Calculated properties

Within DFT-r2SCAN, Ge1 O4 Si1 (space group P321) (P = 3 GPa) is found to have a directional harmonic mean hole mass ⟨1/mh*⟩⁻¹ of 2.090 m0. Within optB88-vdW, ZnMnTe2 (space group Pmmm) (+2.25% biaxial strain in the (010) plane, other dimensions held) is found to have a magnetic moment per atom of 0.00 μB/atom. lithiophilite (LiMnPO4) was studied in DFT-r2SCAN, where its maximum atom-resolved spin moment equals 4.580 μ_B. Experiment gives it an ordered moment of 5.2 μB (olivine, for Mn, neutron diffraction). HfSi3O8 (space group C2/m) (+0.75% shear strain between [010] and [100]) was studied in HSE06@PBE, where its calculated band gap equals 5.51 eV. Cu8 O3 S1 (space group P-42m) (under uniaxial strain of -1% in the [110] direction) was studied in DFT-PBEsol, where its lattice parameter along the a axis equals 4.335 angstrom, its length of lattice vector c equals 8.953 angstrom, its ρ_calc equals 5.810 g cm⁻³, its average nearest-neighbor distance ⟨dNN⟩ equals 1.856 angstrom, its shortest Cu–neighbor distance in the first coordination shell equals 1.829 angstrom and its first-shell Cu bond distance (max.) equals 1.843 angstrom. C4 Si2 Ta3 Ti3 (space group P3m1) was studied in AM05, where its DOS within ~0.4 eV of EF equals 0.372 states/eV per atom. Al1 In1 P2 (space group P-4m2) (under biaxial strain of +1% in the (001) plane, other dimensions fixed) was studied in B3PW91, where its calculated band gap equals 2.66 eV. As measured, Al0.5In0.5P (alloy, F-43m) has a smallest direct gap of 2.69 eV (film, 5 K). cubic BaZrO3 (space group Pm-3m) (optimized from Pm-3m input geometry) was studied in DFT (LDA) (remark: doubtful: it includes the strain energy of another functional's geometry), where its formation energy equals -3.82 eV per atom. When it is measured, the formation enthalpy is -1780 kJ/mol (298 K, Barin's thermochemical tables). 3R-MoS2 (space group R3m) (shear strain of +2.25% between the [0001] and [11-20] directions) was studied in GFN1-xTB (tight binding) (remark: doubtful: it relaxed to a cell whose proportions differ from the given one's by over 8%; without LO-TO splitting), where its highest phonon wavenumber at q = 0 (without LO–TO splitting) equals 403 cm^-1. Experiment gives unstrained MoS2 (P63/mmc) a highest zone-centre phonon of 470 cm⁻¹ (300 K, infrared reflectivity). Within BLYP, Cd1 Mg2 O3 (space group Immm) is found to have a cell volume per atom of 11.5 Å^3/atom. Within WC, O4 Si1 Ti1 (space group F-43m) (remark: without LO-TO splitting) is found to have a highest phonon wavenumber at q = 0 (without LO–TO splitting) of 1070 cm^-1. Within HSE06@PBE, Hf1 O4 Sn1 (space group Pmmn) (P = 8 GPa) is found to have a calculated smallest valence-to-conduction band gap at the same k-point of 3.839 eV. In2GaAlN4 (space group Cm) was studied in DFT-HSE06, where its calculated band gap equals 1.83 eV. Within DFT-PBEsol, Co3 Ni1 Pb1 Si1 (space group P3m1) is found to have a DOS within ~0.2 eV of EF of 1.213 states/eV per atom, a spin polarisation in the vicinity of the Fermi level of -43.48 % and a maximum atom-resolved spin moment of 0.854 μ_B. WO3 (space group P4/nmm) was studied in HSE06@PBE, where its calculated smallest valence-to-conduction band gap at the same k-point equals 2.197 eV. In experiments on WO3 (P21/c), the smallest direct gap is 3.5 eV (direct optical gap, photoelectrochemical). Within DFT (LDA), Na3FeO4 (space group Pmn21) (+0.8% biaxial strain in the (001) plane) is found to have a cell volume per atom of 12.0 Å^3/atom.